First-principles data

Li3TaO4 [P2/c] by r²SCAN → volume 9 Å³/atom; vs experiment: Li3TaO4 (C2/c): volume = 9.43 Å³/atom (293 K, diffraction)
MnRhPd [I4mm, #107] by r²SCAN → density 10.32 g/cm³, energy above competing phases 90 meV/atom, cohesive energy 4.54 eV/atom, states at Fermi level 1.00 per eV per atom
FeOF [P31m, #157] by HSE → energy of formation -2.1 eV/atom
KIr2Sb2 [I4/mmm, #139], non-spin-polarized by r²SCAN → energy of formation -0.4 eV/atom
S2O2Cl5 [P1, #1] by r2SCAN+D4 → energy of formation -0.5 eV/atom
CsCl-type RuSi [Pm-3m] by GGA-PBE → bulk modulus 254 GPa
Ca3Co2O5Br2 [I4/mmm, #139] by r2SCAN+rVV10 → largest atomic moment 2.47 μB, magnetisation 0.00 T, lead of parallel spins over the best other order -60 meV per magnetic atom
CuAu2TaTe4 [P-42m, #111] by r2SCAN+rVV10 → bulk modulus 35 GPa
LiCrO2 [Fd-3m, #227] by r2SCAN+U → volume 9 Å³/atom; vs experiment: LiCrO2 (R-3m): volume = 8.76 Å³/atom (diffraction)
LiNi3F12 [R3, #146] by r2SCAN+U → energy of formation -1.8 eV/atom
Sr2Ni3F12 [R-3, #148] by r2SCAN+U (remark: the magnetic order is undecided) → net moment 0.2 μB/atom
Ca2NbO4 [Cmmm] by r²SCAN → energy of formation -3.0 eV/atom
ZnF2 [P-3m1] by GGA-PBE → volume 15 Å³/atom; vs experiment: ZnF2 (P42/mnm): volume = 11.56 Å³/atom (293 K, diffraction)
MnVO2F4 [P1, #1] by r2SCAN+U → bulk modulus 32 GPa
Cs2KSbF6 [P4/nmm, #129] by r2SCAN+rVV10 → density 4.25 g/cm³, energy above competing phases 49 meV/atom, cohesive energy 3.91 eV/atom
K3AuO [Pm-3m, #221] by r²SCAN → energy of formation -0.8 eV/atom
CsRbAt2 [P4/mmm, #123] by r²SCAN → volume 50 Å³/atom
CaCrO2 [P4/mmm, #123] by r2SCAN+U → largest atomic moment 2.74 μB, magnetisation 0.00 T, lead of parallel spins over the best other order -373 meV per magnetic atom
TlCuO2 [Cmcm, #63] by r2SCAN+rVV10 → calculated band gap 0.3 eV
CrF3 [R-3c, #167] by r2SCAN+U → bulk modulus 44 GPa; vs experiment: bulk modulus = 29.2 GPa (high-pressure neutron powder diffraction)
ilmenite MgIrO3 by r2SCAN+rVV10 (remark: the magnetic order is undecided) → net moment 0.2 μB/atom
Cr2TiO5 [Cc, #9] by r2SCAN+U → net moment 0.0 μB/atom
As2Se2S [P21/m] by r2SCAN+rVV10 → density 4.80 g/cm³, energy above competing phases 34 meV/atom
Ag2MgF8 [C2/m, #12] by r²SCAN → calculated least direct gap 1.36 eV